DFT results

TiMoS3Se (space group #156) was studied in GFN1-xTB (tight binding) (remark: doubtful: it relaxed to a cell whose proportions differ from the given one's by over 8%), where its DOS within ~0.4 eV of E_F equals 0.493 states/eV per atom. Within SCAN, ZrSiO4 (space group F-43m) is found to have an average volume per atom of 23.2 Å³ per atom. As measured, ZrSiO4 (I41/amd) has a volume of 10.93 Å³/atom (diffraction). NbCoSn (space group F-43m) (+0.75% biaxial strain in the (001) plane) was studied in DFT-r2SCAN, where its average volume per atom equals 17.6 Å³ per atom. In the lab, unstrained NbCoSn (F-43m) shows a volume of 17.57 Å³/atom (diffraction). Within AM05, calcium chloride (space group #225) is found to have a static k value of 10.8. Experimentally, CaCl2 (deformed rutile, Pnnm) has a static permittivity of 10.5. Within DFT (LDA), Mo3ReS5Se3 (space group #156) (-0.8% biaxial strain parallel to (0001)) is found to have a DOS within ~0.4 eV of E_F of 0.256 states/eV per atom. Within GLLB-SC, ordered In0.5Ga1.5O3 (space group #146) (uniaxial strain ε = -2.25% along [0001]) is found to have an electron effective mass m* of 0.26 m₀. Within PET-OMat-S+D3(BJ) (machine-learned potential), Na2LiS3 (space group Amm2) is found to have an average volume per atom of 19.6 Å³ per atom. Al2NP (space group #115) (using the Ga2NP cell parameters) was studied in DFT-r2SCAN, where its min. optical phonon freq. at Γ (imag. as negative) equals 223.7 cm^-1.